Calculated properties

| compound | space group | system | theory | remark | result | expt. |
|---|---|---|---|---|---|---|
| Fe4GeSi3 | R3 | +1% biaxial strain in the (0001) plane | GGA-PBE | - | volume per atom 11.6 Å3/atom | - |
| cubic strontium stannate | Pm-3m | at 10 GPa | MS2 | - | theoretical electronic band gap 2.55 eV | SrSnO3 (perovskite, Pnma) at ambient pressure: optical gap 4.06 eV |
| trigonal KLiS2 | P3m1 | - | GGA-PBEsol | - | D_calc 1.943 g/cm3; ⟨dNN⟩ 2.550 Å; lattice parameter a 4.578 Å; length of lattice vector c 10.37 Å; ⟨d⟩ from the K site to its 6 NNs 3.026 Å | - |
| trigonal AsB3In3P5 | P3m1 | +2% uniaxial strain along [0001] | MACE-MPA-0 (machine-learned potential) | - | volume per atom 18.9 Å3/atom | - |
| monoclinic Cl8CsRb | Pc | +1.5% biaxial strain in the (100) plane | GGA-PBE | - | strain-induced change in total energy -0.119 meV atom⁻¹; mean biaxial stress (tension positive) 0.091 GPa | - |
| tetragonal AlAs4GaIn2 | P-42m | +1.6% uniaxial strain along [001] | r²SCAN | - | lattice parameter a 5.844 Å; length of lattice vector c 6.006 Å; D_calc 5.068 g/cm3; ⟨dNN⟩ 2.518 Å; shortest Al–neighbor distance in the first coordination shell 2.481 Å; longest Al bond length in the first coordination shell 2.481 Å | - |
| alpha-MgCl2 | R-3m | at 1 GPa | MACE-MPA-0+D3(BJ) (machine-learned potential) | - | volume per atom 21.2 Å3/atom | MgCl2 (R-3m) at ambient pressure: volume 21.88 Å³/atom (diffraction) |
| tetragonal ClFSr | P4/nmm | - | revPBE+D3(BJ) | - | polycrystalline shear modulus in the Voigt-Reuss-Hill approximation 24.46 GPa; VRH Young's modulus 62.57 GPa; elastic tensor component C11 80.40 GPa; elastic tensor component C12 22.80 GPa; elastic tensor component C13 36.28 GPa | C11 93.8 GPa (ultrasonic and Brillouin scattering), C12 29.6 GPa (ultrasonic and Brillouin scattering) |
| tetragonal Ba2CdS6Te | I4/m | - | GGA-PBEsol | - | lattice parameter a 6.653 Å; length of lattice vector c 11.60 Å; D_calc 4.575 g/cm3; ⟨dNN⟩ 2.664 Å; shortest Te–neighbor distance in the first coordination shell 2.620 Å; longest Te bond length in the first coordination shell 2.677 Å | - |
| GaAlO3 | Cm | -1% biaxial strain in the (010) plane | MACE-MPA-0 (machine-learned potential) | - | strain-induced change in total energy 2.376 meV atom⁻¹; mean biaxial stress (tension positive) -3.758 GPa | - |
| beta-gallium nitride | - | +2.4% biaxial strain in the (001) plane | GGA-PBEsol | - | volume per atom 11.6 Å3/atom | unstrained GaN (P63mc): volume 11.52 Å³/atom (diffraction) |
| Rh | Fm-3m | - | DFT-LDA | - | bulk modulus 320 GPa | bulk modulus 270.4 GPa (measurement temperature between 1 and 300 K) |
| orthorhombic O9Pb3Ti2Zr | Pmm2 | -1% biaxial strain in the (001) plane | r²SCAN | - | longest O bond length in the first coordination shell 2.111 Å | - |
| orthorhombic Ba3Nb2O9Sn | Cmmm | - | GGA-PBE | - | D_calc 6.701 g/cm3; ⟨dNN⟩ 2.236 Å; lattice parameter a 5.866 Å; lattice parameter b 17.58 Å; length of lattice vector c 4.135 Å; ⟨d⟩ from the Nb site to its 6 NNs 2.065 Å | - |
| orthorhombic O8Si3Sn | Fmm2 | - | GGA-PBE | doubtful | hole conductivity effective mass (directional harmonic mean) 1.903 mₑ | - |
| tetragonal CGe2Si | P-4m2 | +1.5% uniaxial strain along [100] | GGA-PBEsol | - | lowest optical phonon frequency at Γ (imaginary shown as negative) 118.6 cm^-1 | - |
| rhombohedral ClHNa2 | R-3m | - | PBEsol+D3(BJ) | - | conduction-band effective mass 0.50 mₑ | - |
| trigonal HfN4NbTa2 | P3m1 | P3m1 order with 10% unlike pairs | GGA-PBE | - | formation energy -1.33 eV/atom | - |
| TaNbP2 | Pmm2 | - | MACE-MPA-0 (machine-learned potential) | - | polycrystalline shear modulus in the Voigt-Reuss-Hill approximation 111.7 GPa; VRH Young's modulus 280.2 GPa; VRH Poisson's ratio 0.255; polycrystalline longitudinal elastic wave velocity vl 6.141 km/s; polycrystalline transverse sound velocity 3.523 km/s; Debye temperature derived from elastic moduli 467.4 K | - |
| cubic Fe3Mn | Pm-3m | +1.5% biaxial strain in the (001) plane, other dimensions held | MEAM (force field) | - | strain-induced change in total energy 5.460 meV atom⁻¹; mean biaxial stress (tension positive) 4.709 GPa | - |
| tetragonal Pb2ZrTiO6 (PZT 50/50) | P4/mmm | at 7.5 GPa | GGA-PBEsol | - | lattice parameter a 5.613 Å; length of lattice vector c 4.007 Å; D_calc 8.543 g/cm3; ⟨dNN⟩ 2.121 Å; shortest Pb–neighbor distance in the first coordination shell 2.807 Å; longest Pb bond length in the first coordination shell 2.821 Å | - |
| hexagonal HfN (hafnium nitride) | P6_3/mmc | - | SCAN | - | density of states N(E) averaged over approximately EF ± 0.2 eV 0.254 states/eV per atom | - |
| tetragonal Ca2O6PbSn | I4/m | at 6 GPa | GGA-PBE | - | conduction-band effective mass 0.26 mₑ | - |
| trigonal AlAsIn2P2 | P3m1 | +3% biaxial strain in the (0001) plane, other dimensions held | HSE06@PBE | - | theoretical lowest direct band-gap energy E_dir 1.030 eV | - |